Computed values

Q: What does r2SCAN meta-GGA give for Fr2SnCl4 in I4/mmm?
A: The volume is 39 Å³ per atom.

Q: What does optB86b-vdW give for Cs2PbCl6 in P-3m1?
A: The mean electron effective mass is 0.60 electron masses.

Q: What does PET-OMAD-S (machine-learned potential) give for Ga2AlBi3 in Pmm2?
A: The formation energy is 0.1 eV per atom.

Q: What does r2SCAN meta-GGA give for CdIn2GeSbAs3 in Cm?
A: The volume is 28 Å³ per atom.

Q: What does DFT-LDA give for Hf2Cr3Pt in R-3m?
A: The density of states within about 0.2 eV of the Fermi level is 1.208 states/eV per atom.

Task: estimate the HISS result for Cu2SnSiO6 in Pmm2 (+2.25% shear strain between [100] and [010]) (remark: not the ground state; without LO-TO splitting).
Answer: highest zone-center phonon frequency 1030 cm⁻¹

Q: What does r2SCAN meta-GGA give for SrSi2 in Pnma?
A: The calculated band gap is 0.8 eV.
Experimentally, SrSi2 (SrSi2 type, P4332) has a band gap of 0.04 eV (thermal gap from carrier density at 180-300 K, Hall carrier density).

Task: estimate the HSEsol result for TiAl3-type NbGa3 (+0.8% uniaxial strain along [001]).
Answer: volume 15 Å³ per atom
Experiment gives unstrained NbGa3 (I4/mmm) a volume of 15.69 Å³/atom (diffraction).

Q: What does OFR2 give for L12 VRh3 (+1.5% uniaxial strain along [111])?
A: The density of states within about 0.2 eV of the Fermi level is 0.583 states/eV per atom, the mean Fermi velocity is 4.886 10⁵ m/s, the energy relative to the unstrained cell is 4.572 meV/atom and the uniaxial stress, positive in tension is 7.402 GPa.

Q: What does SOGGA give for Sc2Bi3Sb3S12 in R3?
A: The formation energy is -0.7 eV per atom.

Task: estimate the HSE06 hybrid DFT result for Ta2NbV3AsP5 in Cm (remark: doubtful: it includes the strain energy of another functional's geometry).
Answer: formation energy -1.0 eV per atom

Task: estimate the HSE12 result for Cs2KCuF6 double perovskite (-0.8% biaxial strain in the (111) plane).
Answer: largest spin moment on one atom 1.352 μB, energy relative to the unstrained cell 0.441 meV/atom and mean in-plane stress, positive in tension -0.489 GPa

Task: estimate the GGA-PBEsol result for Ba2HfS2Se2 in I4/mmm.
Answer: elastic constant C33 106.5 GPa, elastic constant C44 19.31 GPa, Poisson's ratio (Hill average) 0.281, longitudinal speed of sound in a polycrystal 4.164 km/s, transverse speed of sound in a polycrystal 2.300 km/s and elastic Debye temperature 251.9 K

Task: estimate the HSE06 hybrid DFT result for KLi2F3 in I4/mmm.
Answer: formation energy -3.0 eV per atom

Q: What does rSCAN give for ZrGeO4 in Cmmm (+0.8% biaxial strain in the (010) plane)?
A: The calculated band gap is 1.8 eV.

Task: estimate the HSE06 hybrid DFT result for Cu3Au-type VIr3 (-1.5% uniaxial strain along [001]).
Answer: lowest optical phonon at the zone centre (negative if imaginary) 116.1 cm⁻¹

Task: estimate the MACE-MPA-0 (machine-learned potential) result for C5Si3 in Pm.
Answer: formation energy 0.2 eV per atom

Q: What does r²SCAN+D3(BJ)-ATM give for In2HfO5 in Cmcm?
A: The formation energy is -2.5 eV per atom.

Task: estimate the r2SCAN meta-GGA result for KLiCdS2 in P3m1.
Answer: formation energy -1.2 eV per atom

Q: What does Stillinger-Weber (force field) give for Zn3Hg3Se5Te in P3m1 (remark: without LO-TO splitting)?
A: The highest zone-center phonon frequency is 318 cm⁻¹.

Q: What does HSE06 hybrid DFT give for CdHfO3 in R3c (remark: doubtful: two programs disagree under PBEsol)?
A: The lattice constant c is 14.43 Å.

Q: What does GGA-PBEsol give for Pt4Pd3Si in I4/mmm (+2.25% shear strain between [110] and [001])?
A: The calculated band gap is 0.0 eV.

Q: What does vdW-DF-C09 give for RuAl2 in Fm-3m (remark: without LO-TO splitting)?
A: The highest zone-center phonon frequency is 329 cm⁻¹.

Task: estimate the r2SCAN meta-GGA result for Cu2MnSiSe2Te2 in Fmm2.
Answer: net magnetic moment 0.6 μB per atom

Q: What does r2SCAN meta-GGA give for Ba2CuAl in R3m?
A: The density is 3.785 g/cm³, the mean distance to the nearest neighbour is 3.022 Å, the lattice constant a is 4.540 Å, the lattice constant c is 26.93 Å and the mean distance from the Al site to its 3 nearest neighbours is 2.621 Å.

Q: What does GGA-PBEsol give for TiMnRhSi in F-43m?
A: The elastic constant C44 is 112.5 GPa, the Poisson's ratio (Hill average) is 0.283, the longitudinal speed of sound in a polycrystal is 7.198 km/s, the transverse speed of sound in a polycrystal is 3.959 km/s and the elastic Debye temperature is 567.9 K.

Q: What does r²SCAN+rVV10 give for SrPbF6 in R-3 (+6.75% shear strain between [1-100] and [11-20])?
A: The calculated smallest direct gap is 4.535 eV.

Task: estimate the MS-PBEl result for Be2SeTe in P-4m2.
Answer: volume 20 Å³ per atom

Task: estimate the r2SCAN meta-GGA result for BaCdO2 in R-3m.
Answer: static dielectric constant 26

Task: estimate the PET-OMat-S (machine-learned potential) result for MgZnO2 in P-4m2 (-3% biaxial strain in the (001) plane).
Answer: energy relative to the unstrained cell 8.653 meV/atom and mean in-plane stress, positive in tension -3.881 GPa

Task: estimate the r²SCAN+D3(BJ) result for PtSe2O8 in C2/m (remark: doubtful: it relaxed to a cell whose proportions differ from the given one's by over 8%).
Answer: volume 14 Å³ per atom

Task: estimate the PBEsol+SOC result for Pt2Si in Fm-3m.
Answer: calculated band gap 0.0 eV